PW91 run on monoclinic ordered In0.5Ga0.5Te0.5Se0.5 (space group P2/m), under 3 GPa pressure finished: N(E) within ~0.4 eV of E_F = 0.369 states/eV per atom
PET-OMat-S (machine-learned potential) run on NaTl-type LiIn (remark: without LO-TO splitting) finished: top zone-centre optical mode = 255 cm-1
BLYP run on cubic Cd3ZnN (space group Pm-3m) finished: atomic volume = 20 Å³/atom
GGA-PBE run on trigonal Au2In2Bi (space group P3m1) finished: atomic volume = 26 Å³/atom
SevenNet-l3i5 (machine-learned potential) run on cubic Mn3Ge (space group Pm-3n) finished: atomic volume = 12 Å³/atom
PET-OMat-S (machine-learned potential) run on cubic Mo3Pt (space group Pm-3m) finished: atomic volume = 16 Å³/atom; vs expt.: Mo3Pt (Pm-3n): volume 15.50 Å³/atom (diffraction)
r²SCAN run on hexagonal WSi2 finished: lattice constant a = 4.579 Å, length of lattice vector c = 6.610 Å, calculated density = 9.960 g cm⁻³, nearest-neighbor distance averaged over all atoms = 2.563 Å; vs expt.: a = 4.614, c = 6.414 Å (CrSi2 type, hexagonal, 300 K), density 10.12 g/cm³ (CrSi2 type (C40), X-ray density)
DFT-LDA run on hexagonal BaCuP (space group P63/mmc) finished: N(E) within ~0.2 eV of E_F = 0.168 states/eV per atom